First-principles data

Task: estimate the MACE-MPA-0 (machine-learned potential) result for H2CdGeO4 [Pm].
Answer: G_VRH 55.66 GPa, polycrystalline Young's modulus (Hill) 142.7 GPa, Hill-averaged Poisson ratio 0.281, polycrystalline longitudinal elastic wave velocity vl 5.757 km/s, aggregate shear-wave velocity VS 3.176 km/s and Debye temperature ΘD from the average sound velocity 498.5 K

Q: What does PET-OMat-S (machine-learned potential) give for Co3PtSi4 [R3]?
A: The G_VRH is 75.10 GPa, the polycrystalline Young's modulus (Hill) is 200.9 GPa, the C11 is 306.3 GPa, the C12 is 154.4 GPa, the C13 is 146.4 GPa and the C33 is 348.2 GPa.

Task: estimate the MACE-MPA-0 (machine-learned potential) result for In2Ga2AlN5 [R-3m].
Answer: G_VRH 106.8 GPa, polycrystalline Young's modulus (Hill) 272.1 GPa, C11 356.2 GPa, C12 142.5 GPa, C13 97.99 GPa and C33 414.5 GPa

Q: What does MACE-MPA-0 (machine-learned potential) give for niobium titanium oxide (NbTi3O8) [#8]?
A: The G_VRH is 48.98 GPa, the polycrystalline Young's modulus (Hill) is 132.5 GPa, the Hill-averaged Poisson ratio is 0.353, the polycrystalline longitudinal elastic wave velocity vl is 7.398 km/s, the aggregate shear-wave velocity VS is 3.530 km/s and the Debye temperature ΘD from the average sound velocity is 504.9 K.

As measured, unstrained InSb (F-43m) has a C44 of 30.2 GPa (single crystal, 300 K). As measured, unstrained InSb (zincblende, F-43m) has a shear modulus of 24.2 GPa (isotropic polycrystal average), a Young's modulus of 61.9 GPa (isotropic polycrystal average), a C11 of 66.69 GPa and a C12 of 36.45 GPa.
Task: estimate the PBEsol+D3(BJ) result for InSb [F-43m] (on the lattice of GaSb).
Answer: G_VRH 14.90 GPa, polycrystalline Young's modulus (Hill) 42.74 GPa, C11 120.1 GPa, C12 102.7 GPa and C44 21.40 GPa

In experiments on Sn3N4 (γ, spinel, Fd-3m), the shear modulus is 64 GPa (nanoindentation).
Q: What does PET-MAD-S 1.6 (machine-learned potential) give for beta-Sn3N4 [P63/m]?
A: The G_VRH is 32.88 GPa, the polycrystalline Young's modulus (Hill) is 90.15 GPa, the C11 is 149.8 GPa, the C12 is 107.9 GPa, the C13 is 71.81 GPa and the C33 is 256.7 GPa.

Task: estimate the DFT-r2SCAN result for indium gallium aluminum antimonide (In2GaAlSb4) [#115].
Answer: G_VRH 27.43 GPa, polycrystalline Young's modulus (Hill) 69.22 GPa, C11 89.34 GPa, C12 19.56 GPa and C13 35.79 GPa

Experiment gives Te (P3121) a shear modulus of 15.7 GPa (A8), a Young's modulus of 41 GPa, a C11 of 32.57 GPa (single crystal), a C12 of 9 GPa (single crystal, 293 K, ultrasonic), a C13 of 25.7 GPa (trigonal, single crystal, 298 K) and a C33 of 70.8 GPa (trigonal, single crystal, 298 K).
Task: estimate the PBEsol+D3 result for Te-I (remark: doubtful).
Answer: G_VRH 25.88 GPa, polycrystalline Young's modulus (Hill) 63.69 GPa, C11 62.98 GPa, C12 15.10 GPa, C13 31.82 GPa and C33 82.08 GPa